First-principles data

Formula & Space group & Case & lab value & Method & Remark & Result \\
\hline
MnFe6Pd & P4/mmm, tetragonal & - & - & PBEsol & - & density of states N(E) averaged over approximately EF ± 0.2 eV 1.159 states/eV per atom; spin polarization ratio near the Fermi energy 7.87 %; largest local spin magnetic moment μ_spin 2.424 μB \\
TiSiC2 & P63mc, hexagonal & - & - & PET-OMat-S (machine-learned potential) & - & compression modulus 180 GPa \\
TaNbCN & P4/mmm, tetragonal & -2.4% (001) biaxial strain & - & LDA & - & density of states N(E) averaged over approximately EF ± 0.2 eV 0.362 states/eV per atom; average band velocity magnitude at EF 8.890 10⁵ m/s \\
HfTi5N6 & C2/m, monoclinic & - & - & PBEsol & - & theoretical VBM–CBM gap 0.00 eV \\
rock-salt AgCl & Fm-3m & +3% uniaxial strain along [001], other dimensions held & unstrained AgCl (Fm-3m): static permittivity = 12.3 (at 2 MHz) & r2SCAN & - & total (electronic + ionic) dielectric constant 13.2 \\
Zn3HgTe4 & P-43m, cubic & P-42m ordering & - & PBEsol & - & unit cell dimension a 6.180 Å; D_calc 6.383 g/cm3; avg. NN distance rNN 2.659 Å \\
Nb6As5P & C2 & +2% biaxial strain in the (001) plane & - & PBEsol & - & volume per atom 17.4 Å3/atom \\
MoGeSi & I4mm, tetragonal & +1.6% (001) biaxial strain & - & PBEsol & - & volume per atom 14.4 Å3/atom \\
MgZnSe2 & P3m1 & - & - & PBEsol+U & - & directional harmonic mean hole mass ⟨1/mh*⟩⁻¹ 0.351 m_e; shear modulus (VRH average) 19.03 GPa; Hill Young's modulus EH 51.13 GPa; C11 81.58 GPa; C12 43.05 GPa \\
Ba2MnFeO6 & P4/mmm, tetragonal & +3% (001) biaxial strain & - & PBEsol & - & out-of-plane strain ε⊥ for the (001) orientation -2.147 % \\
LiCdAuSn & F-43m, cubic & - & - & optB88-vdW & doubtful: it includes the strain energy of another functional's geometry & E_form -0.23 eV atom⁻¹ \\
ScPb2TaO6 & C2/m, monoclinic & - & - & r2SCAN & - & theoretical direct band gap 2.869 eV \\
β-MnO2 & P42/mnm, tetragonal & -1.5% (001) biaxial strain & - & HSE06 & - & magnetization M 0.00 μB per atom \\
In8N7As & Cm, monoclinic & - & - & PBEsol+D3 & - & density of states N(E) averaged over approximately EF ± 0.4 eV 0.058 states/eV per atom \\
α-Cs3Sb2Cl9 & P321, trigonal & at 6 gigapascals & Cs3Sb2Cl9 (orthorhombic beta phase, Pnma) at ambient pressure: optical gap = 2.98 eV (UV-vis diffuse reflectance) & HSE06@PBE & - & theoretical direct band gap 2.457 eV \\
CdZnSe2 & P3m1, trigonal & in the unit cell of CdZnS2 & - & PBE & - & lowest optical phonon frequency at Γ (imaginary shown as negative) 19.01 1/cm \\
InAl5Sb6 & P31m, trigonal & -1.2% (10-10) biaxial strain & - & PBE & - & unit-cell parameter c 7.219 Å; D_calc 4.426 g/cm3; avg. NN distance rNN 2.689 Å; minimum distance from Al to its nearest neighbors 2.662 Å; longest Al bond length in the first coordination shell 2.705 Å; out-of-plane strain ε⊥ for the (10-10) orientation 0.810 % \\
InGa2Al3N6 & Cm, monoclinic & +1% strain along [001], no Poisson relaxation & - & LDA & - & theoretical direct band gap 1.964 eV \\
SnSi4C5 & R3m & +2.4% biaxial strain in the (10-10) plane, other dimensions held & - & LDA & - & avg. NN distance rNN 1.926 Å; minimum distance from C to its nearest neighbors 1.870 Å; longest C bond length in the first coordination shell 2.069 Å \\
SrPd5 & P6/mmm & - & - & LDA & - & lowest optical phonon frequency at Γ (imaginary shown as negative) 65.01 1/cm \\
Mg2Cd2ZnHgTe6 & C2, monoclinic & -1% (100) biaxial strain & - & CHGNet 0.3.0 (machine-learned potential) & - & volume per atom 34.4 Å3/atom \\
PtNi3Al4 & Pm, monoclinic & - & - & PBE & - & compression modulus 154 GPa \\
Pb2SnTiO6 & R3m, rhombohedral & - & - & HSE06 & doubtful: the step to a band edge, which was taken from another method's bands, may not hold here & theoretical VBM–CBM gap 4.11 eV \\
wurtzite InN & - & +1.2% (0001) biaxial strain & - & SCAN & - & total energy per atom referenced to zero strain 2.839 meV/atom; mean in-plane normal stress in the tension-positive convention 2.809 GPa \\
InVSe4 & P21/c, monoclinic & treated as non-magnetic & - & r2SCAN & - & density of states N(E) averaged over approximately EF ± 0.4 eV 0.640 states/eV per atom \\
AgIn & P4/mmm & +1.2% biaxial strain in the (001) plane & - & PBE & - & theoretical VBM–CBM gap 0.00 eV \\
Cs4H4Se3SO16 & P1, triclinic & - & - & MACE-MPA-0 (machine-learned potential) & - & volume per atom 18.7 Å3/atom \\
GaInAsSb & P3m1, trigonal & - & - & LDA & - & shear modulus (VRH average) 29.34 GPa; Hill Young's modulus EH 75.25 GPa; C11 101.2 GPa; C12 41.46 GPa; C13 28.20 GPa; C33 120.5 GPa \\
Sr2BN2Br & R-3m, rhombohedral & -1% (0001) biaxial strain & - & revPBE+D3(BJ) & - & volume per atom 21.2 Å3/atom \\
L10 NiFe & P4/mmm, tetragonal & - & volume = 11.49 Å³/atom (diffraction) & PBE & - & volume per atom 11.4 Å3/atom \\
CsLiZnF4 & P4/mmm, tetragonal & at 6 gigapascals & - & PBE+D3 & - & theoretical VBM–CBM gap 4.19 eV \\
BaSiCS & - & atomically thin sheet, in the unit cell of PbSiCS & - & PBEsol & doubtful: the gap is so narrow that the bands may be crossed or inverted & theoretical VBM–CBM gap 0.13 eV \\